crystal	space group	theory	result	lab value
intermetallic Ti₆CoNi	#139	r2SCAN	cell volume per atom 15.2 Å³/atom	-
intermetallic HfPd₁₄Al	#123	r2SCAN	intensity reflection coefficient at 450 nm 58 %; intensity reflection coefficient at 550 nm 59 %; intensity reflection coefficient at 633 nm 62 %; intensity reflection coefficient at 650 nm 63 %	-
C₄H₈ClNO₂S	#14	r2SCAN+rVV10	cell volume per atom 10.2 Å³/atom	volume = 10.75 Å³/atom (173 K, diffraction)
intermetallic Ta₂Nb₅Co₆	#166	r2SCAN + SOC	Co orbital magnetic moment (spin quantization axis along b) 0.067 μB; m_orb(Co) for M ∥ [1 0.50 −0.05] 0.059 μB	-
Ca5RhAg4	P4/mmm	r2SCAN	Ca 3d projected DOS at the Fermi level (states/eV per Ca atom) 0.64; Rh 4d projected DOS at the Fermi level (states/eV per Rh atom) 0.35; Ag 4d projected DOS at the Fermi level (states/eV per Ag atom) 0.027	-
iron indium oxide (Fe₁₇InO₂₄)	#44	r2SCAN+U	saturation magnetisation μ_0M_s 0.74 T	-
Ti₄GaC₃ MAX phase	-	r2SCAN	bulk modulus B_0 187 GPa	-
Ag2HgF6	P-1	r2SCAN+rVV10	electric field gradient V_zz at Ag -11.4 ×10²¹ V/m²; η_Q(Ag) 0.03	-
francium lithium zinc telluride (FrLiZnTe₂)	#119	r2SCAN+rVV10	convex hull distance ΔE_hull 0.0 meV per atom; theoretical density 5.80 g/cm³; spin-orbit-corrected formation energy per atom -1.019 eV per atom	-
intermetallic YNi₉Zn₂	#166	r2SCAN	E_f -0.15 eV per atom	-
YMgZnAl	F-43m	r2SCAN	volume-specific absorption cross-section σ_abs/V of a small sphere in H₂O (400–700 nm) 9.9 μm²/μm³; volume-specific absorption cross-section σ_abs/V of a small sphere in H₂O (700–1350 nm) 7.1 μm²/μm³	-
zirconium titanium boride (ZrTi₂B₆)	#191	r2SCAN	ε_2^inter(0.5 eV) 34; ε_2^inter(0.75 eV) 38; ε_2^inter(1 eV) 37; ε_2^inter(1.25 eV) 34; ε_2^inter(1.5 eV) 29; ε_2^inter(2 eV) 23	-
intermetallic Y₂ZrNi₉	#166	r2SCAN	fractional change in magnetic moment per fractional change in volume 4.69; bulk modulus 155 GPa	-
BaCu2Sn	R-3m	r2SCAN	E_f -0.29 eV per atom	-
intermetallic BaZnIn₃	#119	r2SCAN	unscreened free-electron (Drude) plasma energy 4.63 eV; smallest principal Drude plasma energy ħω_p 3.82 eV; lowest plasmon energy 10.57 eV; −ε_1/ε_2 at 633 nm 0.06; solar absorptance at zero transmittance 40 %; visible transmittance T_vis at a film thickness of 10 nm 19 %	-
Na4ScNp3N8	C2/m	r2SCAN	E_f -1.15 eV per atom	-